Within r²SCAN, BaC2N2S2 (C2/c) is found to have a mean atomic volume of 21.8 Å³/atom. Experimentally, it has a volume of 21.29 Å³/atom (diffraction).